Computed values

compound & symmetry & functional & average volume per atom [A^3/atom] & experimental value \\
\hline
Ag2PSe4 & Cmcm & DFT (r2SCAN) & 24.2 & - \\
radium americium tantalum oxide RaAmTa2O7 & Immm & DFT (r2SCAN) & 14.8 & - \\
TaBS & R-3m & r2SCAN+rVV10 & 14.0 & - \\
potassium bismuth chloride K5BiCl8 & I-4 & r2SCAN+rVV10 & 26.7 & - \\
intermetallic Sc4TiGa5 & P4/mmm & DFT (r2SCAN) & 18.1 & - \\
Sc3Ir2PdSn3 & P-62m & DFT (r2SCAN) & 18.7 & - \\
cesium potassium plutonium oxide CsK2PuO5 & Immm & r2SCAN+U & 19.0 & - \\
lanthanum lutetium sulfide LaLu3S6 & P21/m & DFT (r2SCAN) & 22.9 & - \\
CsMnF4·2H2O & C2/c & r2SCAN+U & 12.9 & CsMnH4O2F4 (C2): volume = 12.92 Å³/atom (diffraction) \\
manganese zinc carbide Mn2ZnC & R-3m & DFT (r2SCAN) & 11.3 & - \\
CaPtSn3 & I4mm & DFT (r2SCAN) & 25.6 & - \\
sodium copper fluoride NaCu4F8 & C2/m & r2SCAN+U & 14.0 & - \\